Crystal & Space group & Case & experimental value & Method & Remark & Result \\
\hline
RuB2 & Pmmn & - & volume 8.97 Å³/atom (diffraction) & GGA-PBEsol & - & volume 8.8 Å³/atom \\
MgSiO3 post-perovskite & Cmcm & Mg-site Se, on 1 of 6 sublattice sites & - & GGA-PBEsol & - & substitution energy 8.33 eV \\
(10-10)-oriented Ti5Ni7 surface & P-3m1 & 12.4 Å slab & - & r²SCAN & - & density of states within about 0.2 eV of the Fermi level 1.183 states/eV per atom \\
(100)-oriented Ba2TbNbO6 surface & I4/m & 11.9 Å slab & - & HSE & - & ionization potential 5.87 eV \\
1T-PtS2 & - & - & band gap 0.95 eV (layer-type structure) & r²SCAN & - & computed widest gap near the Fermi level 0.820 eV; computed gap between filled and empty levels 0.820 eV \\
LaCoNi & P-6m2 & neutral N interstitial, 24-atom cell & - & GGA-PBEsol & - & largest shift of a host atom 0.217 Å \\
(001)-oriented YCo4Sn2Ge4 surface & I-42m & 8.3 Å slab & - & OFR2 & - & density of states within about 0.2 eV of the Fermi level 0.605 states/eV per atom \\
Hf3S3Se2Te & - & neutral Hf vacancy (next to 5 S and 1 Se) in a sheet, periodic cell with 27 atoms & - & HSEsol & - & computed widest gap near the Fermi level 1.552 eV; computed gap between filled and empty levels 1.552 eV \\
Ir2BiAsS2 & P2_1 & - & - & DFT-LDA & doubtful: it includes the strain energy of another functional's geometry & energy of mixing from IrBiS and IrAsS in the P213 structure 68.75 meV/atom \\
T′-La2CuO4 & - & La-site Nb, on 1 of 10 sublattice sites & - & HSE & - & density of states within about 0.4 eV of the Fermi level 0.072 states/eV per atom \\
(11-20)-oriented ordered In0.8Ga0.2As surface & R3m & 6.4 Å slab & In0.8Ga0.2As (alloy, zinc blende, F-43m): band gap 0.51 eV (film, 300 K, photoluminescence) & r²SCAN & - & computed band gap 0.72 eV \\
Hf2Mo2C3 & P-1 & - & - & HSE & - & density of states within about 0.4 eV of the Fermi level 0.329 states/eV per atom \\
ordered Al2Te1.5S1.5 & Cm & - & - & OFR2 & - & electron effective mass 0.50 m_e \\
La6RhCo & R-3 & - & - & HSE & - & density of states within about 0.4 eV of the Fermi level 0.899 states/eV per atom \\
PtTe2 & P63mc & sheet, 1 layer & PtTe2 (1T monolayer, P-3m1): band gap 0.51 eV (monolayer, film, scanning tunneling spectroscopy) & DFT-LDA & - & computed band gap 0.60 eV \\
NbCrNi14 & P4/mmm & neutral Nb antisite on the Ni site (site 5 of 5), 32-site supercell, all Δμ = 0 relative to the elemental phases & - & r²SCAN & doubtful & formation energy 0.01 eV \\